First-principles data

Se2TeZr [Pmn2_1, #31], carriers: both by HSE06 → valence-band N_v*K* at the HSE06 level 3.9, assured N_v*K* for holes (HSE06) 3.9, smallest HSE06-calculated vertical energy distance from the hole band to the next band near the VB edge 0.05 eV, HSE06 contrast between electron and hole directions 100.0, larger of the average electron and hole effective masses in HSE06 0.54 mₑ
AsBi4Si23W12 [I4/mmm, #139] by r2SCAN → total magnetic moment per atom 0.00 Bohr magnetons per atom
Cu3GaZn2 [P4/mmm, #123] by PBEsol → total magnetic moment per atom 0.00 Bohr magnetons per atom
O4SSn [P-1, #2] by r2SCAN+rVV10 → incompressibility 29 GPa
Ge3SeTe2 [Cm, #8] by r2SCAN+rVV10 → total magnetic moment per atom 0.00 Bohr magnetons per atom
BiNaS4Si [P4/nnc, #126] by r2SCAN → total magnetic moment per atom 0.00 Bohr magnetons per atom
In2Li2NiPdTi2 [P-4m2, #115] by r2SCAN → atomic volume 15.1 Å³ per atom
KCuO2 [Pmmm], temperature: 300 by r2SCAN+U → maximum directional κ_L at room temperature from the r2SCAN+U phonon Boltzmann transport equation 30.62 W/m-K, average κ_L at room temperature without isotope scattering (r2SCAN+U, phonon BTE) 13.26 W/m-K, 4-phonon to total scattering rate ratio τ_4ph⁻¹/τ_tot⁻¹ for heat-carrying modes (phonon BTE, r2SCAN+U, 300 K) 15.8 %, MFP above which phonons contribute half of κ_L at room temperature from the Boltzmann transport equation with r²SCAN+U 11.3 nm, κ_ph,a (300 K, r2SCAN+U BTE) 30.62 W/m-K, b-axis lattice thermal conductivity κ_l at room temperature from Boltzmann transport theory at the r²SCAN+U level 3.59 W/m-K
Mo2O3 [R-3c], (0001) surface by r2SCAN → work function Φ 4.61 eV
Nd2WO6 [P2/c] by r2SCAN+U → atomic volume 13.7 Å³ per atom [experimental value: Nd2WO6 (C2/c): volume = 13.86 Å³/atom (diffraction)]
AcBeSi (11-24) [P6_3/mmc, #194] by r2SCAN → work function Φ 3.06 eV
C2NbZr [P4/mmm, #123] by r2SCAN → incompressibility 270 GPa
LiPo4Te3 [P3_121, #152] by r2SCAN+rVV10 → ρ_calc 7.60 g/cm3, energy relative to competing phases 30 meV per atom, atomization energy per atom 2.55 eV atom⁻¹, electronic density of states at the Fermi level N(E_F) 0.40 per eV per atom
AsHoORu [P4/nmm, #129] by isotropic Eliashberg theory in r2SCAN → isotropic Migdal–Eliashberg critical temperature 0.0 K
HfPt6Sc (331) [Fm-3m, #225] by r2SCAN → E_surf 2.34 J/m2
BBeTa (20-1) [C2/m, #12] by r2SCAN → work function Φ 4.99 eV